Calculated properties

KLiCrO4 [I-4], +2% biaxial strain in the (001) plane / HSE06 / cell volume per atom 17.9 A^3/atom [observed: unstrained KLiCrO4 (Pna21): volume = 15.01 Å³/atom (diffraction)]
3R-TaS2 [R3m], -1% (0001) biaxial strain / LDA / cell volume per atom 17.7 A^3/atom [observed: unstrained TaS2 (Fmm2): volume = 35.06 Å³/atom (diffraction)]
Co6Zn3Al2Ga [Cmmm] / PET-OMat-S (machine-learned potential) / cell volume per atom 11.8 A^3/atom
AsCu3 [Pm-3m] / OFR2 / cell volume per atom 12.6 A^3/atom [observed: AsCu3 (P-3c1): volume = 13.48 Å³/atom (diffraction)]
In3Al2B2N7 [I4mm] / r²SCAN / cell volume per atom 10.4 A^3/atom
Zr3TiC2Ge2 [P3m1] / PBEsol / cell volume per atom 15.4 A^3/atom
W5Co [Cmmm], uniaxially strained by -2.25% along [100] / PET-OMat-S (machine-learned potential) / cell volume per atom 15.3 A^3/atom
ZnCdH4F8 [F222] / r²SCAN / cell volume per atom 9.4 A^3/atom
SrScF5 [Immm] / PET-MAD-S 1.6 (machine-learned potential) / cell volume per atom 17.4 A^3/atom
CdZnSSe [P6_3mc] / r²SCAN / cell volume per atom 24.1 A^3/atom
HfPdFeGa [I-4m2] / PBEsol / cell volume per atom 14.7 A^3/atom
ZrMo2O8 [P-3m1], uniaxially strained by -1% along [11-20] / rev-vdW-DF2 / cell volume per atom 16.2 A^3/atom [observed: unstrained ZrMo2O8 (C2/c): volume = 13.00 Å³/atom (diffraction)]
AlRhCu2Ni2 [Imm2] / r²SCAN / cell volume per atom 12.0 A^3/atom
TiPt2Al [P4/mmm] / PBEsol / cell volume per atom 14.6 A^3/atom
Mn2Pt3Ni2 [R3m] / MACE-MPA-0 (machine-learned potential) / cell volume per atom 14.1 A^3/atom
Sn3Cd3STe5 [Cm] / WC / cell volume per atom 27.7 A^3/atom
CaRhAs [P2_13] / r²SCAN / cell volume per atom 21.5 A^3/atom
Mn3N2 [I4/mmm], uniaxially strained by +1.5% along [001] / PBEsol (remark: not the ground state) / cell volume per atom 9.3 A^3/atom
1T-HfTe2 [P-3m1] / optB88-vdW / cell volume per atom 31.8 A^3/atom
TiNb2Ru4Al [R-3m] / HSE06 / cell volume per atom 14.6 A^3/atom
CsYbSe2 [P63/mmc] / PBEsol / cell volume per atom 30.2 A^3/atom [observed: volume = 30.84 Å³/atom (153 K, diffraction)]
Sc4Ni6SiGe [P-3m1], uniaxially strained by +1.6% along [11-20] / r²SCAN / cell volume per atom 14.0 A^3/atom
Sc3CrHf3N8 [R-3m] / MACE-MPA-0 (machine-learned potential) / cell volume per atom 11.7 A^3/atom
K2ZnS2 [Ibam] / r²SCAN / cell volume per atom 26.2 A^3/atom